{"formula": "monoclinic CaTlBr3", "sg": "P2_1/m", "case": "two-dimensional (2D) nanosheet, 1 layer", "xc": "HSE06", "E_vac − E_VBM [eV]": 7.02}
{"formula": "Mg2Sc3Pd3", "sg": "P63/mcm", "case": "Zr substituting for Sc, 1 in 12", "xc": "r²SCAN", "substitutional energy [eV]": 0.35}
{"formula": "CsMg2Zn2As3", "sg": "P-4m2", "case": "neutral Cs vacancy, 32-atom cell", "xc": "HSE06", "calculated largest energy gap near the Fermi level [eV]": 1.655, "calculated energy gap between occupied and unoccupied states [eV]": 0.000}
{"formula": "CuAl2-type Ta2Ni", "sg": "I4/mcm", "xc": "r²SCAN", "cell volume per atom [Å³ per atom]": 15.5, "measured": "volume = 15.69 Å³/atom (diffraction)"}
{"formula": "tetragonal KLiCrO4(100) surface", "sg": "I-4", "case": "13.8 Å film", "xc": "HSE12s", "electron affinity [eV]": 3.34}
{"formula": "CdHgSTe", "sg": "I212121", "case": "neutral Hg vacancy, 32-atom cell, from the pure elements", "xc": "r²SCAN", "formation energy E_f [eV]": 1.99}
{"formula": "monoclinic Ca3Pt7Zn2", "sg": "C2/m", "xc": "HISS", "DOS within ~0.4 eV of EF [states/eV per atom]": 0.366}
{"formula": "Y8Ti", "case": "(100) film, about 10 Å thick ({110} on the underlying cubic axes)", "xc": "HSE06", "vacuum work function [eV]": 3.09}
{"formula": "Ba2AuSi", "sg": "R3m", "xc": "PBEsol", "remark": "without LO-TO splitting", "highest optical phonon frequency at Γ [cm⁻¹]": 237}
{"formula": "tetragonal ScGe2TaO8", "sg": "I-4", "case": "neutral antisite Ta on the Ge sublattice (site 1 of 2), 24-atom cell", "xc": "r²SCAN+D3(BJ)-ATM", "cell spin magnetic moment [μB]": 1, "maximum atom-resolved spin moment [μB]": 0.434}
{"formula": "triclinic CuNb2O6 (copper niobate)", "sg": "P-1", "xc": "PBEsol+U", "remark": "not the ground state", "maximum atom-resolved spin moment [μB]": 0.697}
{"formula": "tetragonal Sn4GeTe5(100) surface", "sg": "I4", "case": "9.8 Å film", "xc": "HSE06", "E_vac − E_VBM [eV]": 4.65}